PBEsol predicts that perovskite KNiF3 (Pm-3m) (remark: doubtful) has an atomic volume of 12.4 Å3/atom.
SevenNet-l3i5 (machine-learned potential) predicts that ordered ZnS0.5Se0.5 (#115) has an atomic volume of 21.9 Å3/atom.
PBEsol predicts that Sc2TaNbO8 (P2) (P2 order with 75% unlike pairs) has an atomic volume of 11.6 Å3/atom.
PET-MAD-S 1.6 (machine-learned potential) predicts that PbGeSeS3 (#1) has an atomic volume of 28.6 Å3/atom.
AM05 predicts that ordered Sn0.8Si0.2 (#166) has an atomic volume of 32.0 Å3/atom.
PBE+D3 predicts that Cd2Hg2S3Te (#156) has an atomic volume of 28.1 Å3/atom.
GFN1-xTB (tight binding) predicts that GaAs (#194) has an atomic volume of 19.8 Å3/atom. Experiment gives GaAs (F-43m) a volume of 22.59 Å³/atom (diffraction).
PBE predicts that LaRhGe3 (#107) (+2% biaxial strain parallel to (001)) has an atomic volume of 20.7 Å3/atom.
PBEsol predicts that SrBaZr2O6 (#123) (under uniaxial strain of -0.75% in the [100] direction) has an atomic volume of 14.3 Å3/atom.
PBEsol gives CdMg2ZnS3Se (#8) (+2.4% biaxial strain parallel to (001)) an atomic volume of 23.2 Å3/atom.
PBEsol predicts that Pt6AgZn (#123) (under uniaxial strain of +0.5% in the [100] direction) has an atomic volume of 14.9 Å3/atom.
r2SCAN predicts that HfZr3O8 (C222) has an atomic volume of 14.3 Å3/atom.
PET-OMat-S (machine-learned potential) gives LiMnSeTe (#8) an atomic volume of 26.2 Å3/atom.
PBE predicts that Mn (#229) has an atomic volume of 10.8 Å3/atom. Experimentally, Mn (I-43m) has a volume of 12.21 Å³/atom (298 K, diffraction).
PET-OMat-S (machine-learned potential) gives Ag2Sn3 (P-3m1) (remark: doubtful: it relaxed to a cell whose proportions differ from the given one's by over 8%) an atomic volume of 25.1 Å3/atom.
LAK gives TiO2 (#137) an atomic volume of 10.1 Å3/atom. In experiments on TiO2 (P42/mnm), the volume is 10.39 Å³/atom (diffraction).
PET-OMat-S (machine-learned potential) predicts that CdZnW2O8 (#3) (+3% biaxial strain parallel to (100)) has an atomic volume of 12.8 Å3/atom.
PET-OMAD-S (machine-learned potential) gives K2Zn3P2I2 (#46) (remark: doubtful) an atomic volume of 28.0 Å3/atom.
MACE-MPA-0 (machine-learned potential) predicts that TiCu (#51) has an atomic volume of 14.4 Å3/atom. Measurements on TiCu (P4/mmm) find a volume of 14.08 Å³/atom (diffraction).
SevenNet-l3i5 (machine-learned potential) predicts that HfSnO4 (#166) (under an applied pressure of 15 GPa) has an atomic volume of 10.5 Å3/atom.
PBEsol gives Eu6CdIn (#187) an atomic volume of 31.1 Å3/atom.
PBE predicts that InGaO3 (#155) has an atomic volume of 11.6 Å3/atom. In experiments on InGaO3 (P63/mmc), the volume is 11.42 Å³/atom (diffraction).
MACE-MPA-0 (machine-learned potential) gives Cr3SnO8 (C2/m) (+1.5% biaxial strain in the (001) plane) an atomic volume of 10.8 Å3/atom.
PET-OMAD-S (machine-learned potential) predicts that IrRh (#123) (-0.75% biaxial strain parallel to (001)) has an atomic volume of 13.6 Å3/atom.
PBEsol predicts that Hf3Mo2WC3N3 (#157) (+1% biaxial strain parallel to (0001)) has an atomic volume of 11.1 Å3/atom.
MACE-MPA-0 (machine-learned potential) predicts that ordered Mg0.2Zn0.8O (#156) (+1% biaxial strain parallel to (0001)) has an atomic volume of 12.5 Å3/atom.
PBEsol gives SrPd2As2 (#139) an atomic volume of 19.4 Å3/atom.
GFN1-xTB (tight binding) predicts that NbTi2MoS8 (P-6m2) has an atomic volume of 16.9 Å3/atom.
PBEsol predicts that WN (#216) has an atomic volume of 12.4 Å3/atom. In experiments on WN (P-6m2), the volume is 10.23 Å³/atom (diffraction).
rSCAN predicts that Ti2CN (#166) has an atomic volume of 9.8 Å3/atom.
PET-OMat-S (machine-learned potential) gives PdNiGeSi (#6) an atomic volume of 14.3 Å3/atom.
r2SCAN predicts that Cu3Au-type PdCu3 has an atomic volume of 12.5 Å3/atom. Experimentally, it has a volume of 12.56 Å³/atom (diffraction).